{"formula": "ZrO2", "sg": "P42/nmc", "case": "(100) surface, 5.4 Å film", "xc": "rigid-ion Morse (force field)", "remark": "doubtful", "surface energy per unit area [J/m2]": 2.5, "lab value": "ZrO2 (tetragonal, P42/nmc): mean surface energy 0.9 J/m² (powder, nanostructure, surface enthalpy, nanocrystalline, area from XRD crystallite size, oxide melt solution calorimetry)"}
{"formula": "Cd₂SSe", "sg": "Cm, #8", "xc": "r²SCAN+rVV10+SOC", "remark": "doubtful: it includes the strain energy of another functional's geometry", "ΔEf [eV atom⁻¹]": -0.8}
{"formula": "α-aluminum oxide", "sg": "R-3c, #167", "xc": "SevenNet-0 (machine-learned potential)", "ΔEf [eV atom⁻¹]": -3.0, "lab value": "formation enthalpy -399 kcal/mol (α, 298 K)"}
{"formula": "Ge₃SiW₂(010)", "sg": "Amm2, #38", "case": "d_slab = 9.4 Å", "xc": "GGA-PBE", "surface energy per unit area [J/m2]": 1.7}
{"formula": "AlIn₃N₆Sc₂", "sg": "C2/m, #12", "xc": "GGA-PBEsol", "isotropic aggregate VS [km s⁻¹]": 4.177, "Debye temperature from elastic constants [K]": 613.1}
{"formula": "Cl₂CrO₂V", "case": "nanosheet", "xc": "RPBE+U", "maximum local spin moment [μ_B]": 3.106}
{"formula": "gamma-gallium(II) selenide", "sg": "R3m, #160", "case": "nanosheet, 3-layer slab", "xc": "LDA+SOC", "IP [eV]": 5.5, "lab value": "GaSe (P-6m2): ionisation energy 5.4 eV (ultraviolet photoemission in ultrahigh vacuum)"}
{"formula": "GePd₆Si₂", "sg": "P-6, #174", "xc": "r²SCAN", "remark": "doubtful: it includes the strain energy of another functional's geometry", "enthalpy of mixing ΔH_mix from the P-62m end members Pd₂Si and Pd₂Ge [meV per atom]": -16.14}
{"formula": "Al₂AsP(11-20)", "sg": "P3m1, #156", "case": "d_slab = 5.9 Å", "xc": "PET-MAD-S 1.6 (machine-learned potential)", "surface energy per unit area [J/m2]": 0.9}
{"formula": "InN₃Sc₂", "sg": "Immm, #71", "case": "Pb_Sc center, substitution level 1/10", "xc": "GGA-PBEsol", "lattice constant a [Å]": 3.242, "b-axis length [Å]": 4.584, "cell length c [Å]": 9.637, "⟨dNN⟩ (dopant site, 6-fold coordination) [Å]": 2.397, "relative variation of the volume per atom [%]": 2.789}
{"formula": "Fe2PtNi", "sg": "C2/m", "case": "(010) surface, 4.0 Å film", "xc": "GGA-PBE", "mean nearest-neighbour distance [Å]": 2.446, "slab thickness d between the centres of the outermost atoms [Å]": 2.748, "minimum interatomic distance [Å]": 2.321}
{"formula": "HfO₈TiZr₂", "sg": "P-42m, #111", "case": "neutral V_O center (4-fold site), 24 atoms per supercell", "xc": "GGA-PBE", "largest host-atom relaxation distance [Å]": 0.127}